DFT results

BaSiTeO$_{6}$ (space group P312) by r2SCAN+rVV10 -> ρ 5.20 g cm⁻³, ΔE vs. competing phases 3 meV/atom, cohesive energy (E$_{coh}$) 5.30 eV per atom
Ta5Mo3 (space group Im-3m) by DFT-r2SCAN -> shear modulus 49 GPa, Young's modulus E 136 GPa
HfZr$_{5}$N$_{5}$ (101) (space group C2/m) by DFT-PBEsol -> specific surface energy 1.73 J m⁻²
La$_{5}$Nb$_{2}$O$_{12}$ (space group C2/m) by DFT-r2SCAN -> largest local moment 0.20 Bohr magnetons, saturation magnetisation μ_0M_s 0.00 T, energy advantage of parallel spin alignment over the best alternative arrangement -4 meV per magnetic atom
Li$_{3}$Ba$_{2}$NbN$_{4}$ (space group C2/c) by r2SCAN+rVV10 -> ΔE$_{f}$ -1.03 eV per atom
HgZn2Te3 (space group Cc) by r2SCAN+rVV10 -> net magnetization 0.00 Bohr magnetons per atom
Zr$_{3}$TiN$_{4}$ (space group R-3m), Ne interstitial by DFT-r2SCAN -> Ne–host binding energy for a single guest atom -7.03 eV, ΔV on adding one Ne atom 17.5 Å3, difference in total cell magnetic moment (with minus without one interstitial Ne atom) 0.00 Bohr magnetons
LuFeCo$_{2}$ (space group R-3m) by DFT-r2SCAN -> compression modulus 140 GPa
scrutinyite-type tin dioxide by DFT-HSE06 -> computed smallest direct gap 3.22 eV, ρ 7.07 g cm⁻³, ΔE vs. competing phases 19 meV/atom [experimental value: SnO2 (P42/mnm): density = 6.95 g/cm³ (298 K); SnO2 (Pbcn): band gap = 3.74 eV (film, optical transmission)]
In$_{4}$Sn$_{3}$O$_{12}$ (space group P-1), As interstitial by r2SCAN, against HSE06's band edges -> depth of the deepest CTL from the closest band edge 0.26 eV
AgNiPd2O6 (space group Cmmm), neutral O vacancy by DFT-r2SCAN -> net magnetic moment of the vacancy supercell relative to the pristine supercell 0.04 Bohr magnetons
Sr6HfO8 (space group Fm-3m) by DFT-HSE06 -> computed energy gap 5.14 eV
Pb$_{4}$InTe$_{5}$ (space group C2/m) by r2SCAN+rVV10 -> ΔE$_{f}$ -0.45 eV per atom
Nb$_{5}$W$_{4}$ (110) (space group I4/mmm) by DFT-r2SCAN -> work function Φ 4.63 eV
In$_{18}$TiMo$_{2}$O$_{36}$ (space group P1) by DFT-r2SCAN -> computed energy gap 1.01 eV
Au$_{3}$Ga(NO$_{2}$)$_{4}$(NO$_{3}$)$_{16}$ (001) (space group P-1) by r2SCAN+rVV10 (remark: may be polar) -> specific surface energy 0.32 J m⁻²